At the DFT-r2SCAN level, HfF4 (P42/m) shows a bulk modulus of 114 GPa.

According to DFT-r2SCAN, SrZrO3 (Pnma, no. 62) has a bulk modulus of 160 GPa. When SrZrO3 (Pnma) is measured, the bulk modulus is 157 GPa (powder, quoted from McKnight et al. and Knight and Bull).